Crystal; Symmetry; Case; Method; Remark; Result; experiment
tetragonal LiNaAsPN4; I-4; +1.5% uniaxial strain along [001]; DFT-LDA; -; calculated smallest direct gap 4.252 eV; -
trigonal Ge2Sc2Te5; P-3m1; +3% uniaxial strain along [1-100]; rVV10; -; calculated band gap 0.68 eV; -
tetragonal strontium tin oxide; I4/mcm; -; rigid-ion Morse (force field); -; volume 13.4 Å³ per atom; SrSnO3 (Pnma): volume = 13.07 Å³/atom (diffraction)
rhombohedral lutetium titanium oxide Lu4Ti3O12; R-3; -; optB88-vdW; doubtful: it includes the strain energy of another functional's geometry; energy of formation -3.65 eV per atom; -
monoclinic indium aluminum nitride InAl5N6; Cm; -1.5% uniaxial strain along [100], other dimensions held; PBEsol+D3(BJ); -; hole mass (harmonic mean over directions) 0.876 m_e; -
rhombohedral tetraaluminium tricarbide; R-3m; -; PBE+D3; -; hole mass (harmonic mean over directions) 0.786 m_e; -
inverse Heusler AlCoMn2; -; +1.6% biaxial strain in the (001) plane; DFT (PBEsol); "doubtful; without LO-TO splitting"; top optical phonon 374 cm⁻¹; -
Hf5ZrCN5; P3m1; at 8 GPa; DFT (PBE); -; volume 11.6 Å³ per atom; -